1. Li-Ta co-doped wurtzite GaN with 8.33% Li and 8.33% Ta on the cation sites, 0 GPa, Ga40Li4Ta4N48 quasirandom supercell, single configuration: r²SCAN+rVV10 (remark: not checked against measurements) lattice constant a 3.218 Å, lattice constant c 5.167 Å
2. Pd2In [Pnma], axes b < a < c: r²SCAN lattice constant a 5.661 Å, lattice constant b 4.228 Å, lattice constant c 8.286 Å
3. LaPd [No. 63]: GGA-PBEsol lattice constant a 3.9194 Å, lattice constant b 10.9363 Å, lattice constant c 4.5794 Å [experiment: a = 3.947, b = 11.036, c = 4.663 Å (Guinier powder diffraction, on the paper's own axes)]
4. YRuB2 [Pnma], axes b < a < c: r²SCAN lattice constant a 5.900 Å, lattice constant b 5.307 Å, lattice constant c 6.354 Å
5. NaCl-type Ga0.75Sc0.25N with Gd substituting 8.33% of the cations, 0 GPa, Ga32Sc12Gd4N48 quasirandom supercell, single configuration: r²SCAN+rVV10 (remark: not checked against measurements) lattice constant a 4.385 Å
6. polar orthorhombic (Pca21) Hf0.5Zr0.5O2 with La on 6.25% of the cation sites and compensating vacancies on 1.56% of the O sites, (001) epitaxial film, -2% biaxial strain, alloy modeled by one Hf15Zr15La2O63 SQS: DFT-LDA (remark: not checked against measurements) lattice constant a 5.121 Å, lattice constant b 4.922 Å, lattice constant c 5.134 Å
7. wurtzite GaN with Be on 8.33% of the cation sites and O on 8.33% of the anion sites, stress-free, one quasi-random Ga44Be4N44O4 cell: r²SCAN+rVV10 (remark: not checked against measurements) lattice constant a 3.152 Å, lattice constant c 5.121 Å
8. wz-Zn0.67Mg0.33O with a cation-site Ca concentration of 8.33%, 0 GPa, Zn28Mg16Ca4O48 quasirandom supercell, single configuration: r²SCAN (remark: not checked against measurements) lattice constant a 3.296 Å, lattice constant c 5.182 Å